Simulation summary

At the r²SCAN+D3(BJ) level, fluorite-type BaBr₂ (Fm3̄m, No. 225) shows a ρ of 4.359 g/cc, an avg. NN distance r_NN of 3.325 Å and an average distance between Br and its 4 nearest neighbours of 3.325 Å. Measurements on BaBr2 (orthorhombic, Pnma) find a density of 4.79 g/cm³ (298 K).

At the PBEsol level, MnCoZn₄ (P4/mmm, No. 123) ([100] axis strained uniaxially by -1%) shows a unit cell dimension c of 10.06 Å, a ρ of 8.283 g/cc, an avg. NN distance r_NN of 2.509 Å, a smallest first-neighbour distance of manganese of 2.572 Å, a maximum first-shell bond length around manganese of 2.744 Å and a ⟨ε_⊥⟩ of 0.449 %.

At the PBEsol level, KLaTe₂ (R3̄m, No. 166) (remark: without LO-TO splitting) shows a highest Γ-point phonon frequency of 146 1/cm.

At the HSE06 level, Rb₄TeHI (I4mm, No. 107) shows a largest normal-mode wavenumber at the simulation cell's Brillouin-zone center of 636.0 1/cm.

At the r²SCAN level, rhombohedral Al4C3 (R-3m) shows a formation energy per atom of -0.27 eV per atom. Experimentally, Al4C3 (R-3m) has a formation enthalpy of -208.8 kJ/mol (298.15 K).

At the r²SCAN level, Ba2LuPO6 (Fm-3m) (+0.8% biaxial strain in the (001) plane) shows a ρ of 7.515 g/cc, an avg. NN distance r_NN of 2.018 Å, a smallest first-neighbour distance of barium of 2.828 Å, a maximum first-shell bond length around barium of 2.847 Å and an ε_⊥ (normal to the (001) plane) of -0.596 %.

At the PET-MAD-S 1.6 (machine-learned potential) level, LiPF₆ (Fm3̄m, No. 225) (remark: without LO-TO splitting) shows a highest Γ-point phonon frequency of 819 1/cm.

According to r²SCAN, Ga₃AlAs₃Sb (R3m, No. 160) (+3.6% shear, axes [0001] and [11̄00]) has a lowest Γ-point phonon frequency excluding acoustic modes (imaginary reported as negative) of 43.69 1/cm.

At the r²SCAN level, YNiB₂ (Amm2, No. 38) shows a DOS near E_F (about ±0.2 eV) of 0.568 states/eV per atom and an average Fermi velocity of 2.842 10⁵ m/s.

According to LDA, CsRbCaCl₄ (I4mm, No. 107) has a m_e* of 0.40 m_e.

At the WC level, K2NaSbO4 (I-4) shows a theoretical minimum direct band gap of 2.804 eV.

At the r²SCAN level, W2VSi6 (Fmmm) shows an average volume per atom of 13.2 Å^3/atom.

According to r²SCAN, CaInBr3 (Cmcm) has a theoretical minimum direct band gap of 3.700 eV.

According to PBEsol, hcp Rh (P63/mmc) (at 12 GPa) has an average volume per atom of 13.1 Å^3/atom. Experiment gives Rh (Fm-3m) at ambient pressure a volume of 13.75 Å³/atom (diffraction).

According to HSE06, ScPtPd₂ (P4/mmm, No. 123) (pressurized to 10 GPa) (remark: without LO-TO splitting) has a highest Γ-point phonon frequency of 236 1/cm.

According to rev-vdW-DF2, 2H-WSe₂ (P6₃/mmc, No. 194) (-3% uniaxial deformation along [0001], cell otherwise fixed) has an E_strained − E_unstrained of 3.750 meV per atom and a σ (uniaxial, tension positive) of -2.018 GPa.

At the PET-OMAD-S (machine-learned potential) level, InAl₃P₃Sb (Pmm2, No. 25) (biaxial ε_∥ = +1.5%, (001) plane) shows an E_strained − E_unstrained of 2.781 meV per atom and a mean in-plane stress (negative in compression) of 1.255 GPa.

According to MACE-MPA-0 (machine-learned potential), Co2NiSi3P6 (C2) has a G_Hill of 23.78 GPa, an E_VRH of 65.65 GPa, a largest normal-mode wavenumber at the simulation cell's Brillouin-zone center of 363.3 1/cm, an excess enthalpy over a mechanical mixture of P4̄m2 NiSiP₂ and P4̄m2 CoSiP₂ of -2.780 meV per atom, a ν (Hill average) of 0.381 and a longitudinal sound velocity v_l (polycrystalline) of 5.731 km s⁻¹.

At the r²SCAN level, K₃AlP₂ (Ibam, No. 72) (remark: without LO-TO splitting) shows a highest Γ-point phonon frequency of 371 1/cm.

According to rVV10, SbSeI (C2/m, No. 12) has a largest normal-mode wavenumber at the simulation cell's Brillouin-zone center of 188.0 1/cm.

At the HSE06 level, Mg₄TiAg (P4/mmm, No. 123) (at the lattice parameters of Mg₄ScAg) shows a theoretical band gap of 0.00 eV.

At the LDA level, tetradymite-type Sb₂SeTe₂ shows a lowest Γ-point phonon frequency excluding acoustic modes (imaginary reported as negative) of 51.32 1/cm.

According to PET-MAD-S 1.6 (machine-learned potential), gamma-Si₃N₄ has a formation energy per atom of -1.14 eV per atom. When it is measured, the formation enthalpy is -776 kJ/mol (powder, oxide melt drop solution calorimetry).

At the PBEsol level, ZnPtH₆ (R3̄, No. 148) shows a formation energy per atom of 0.06 eV per atom.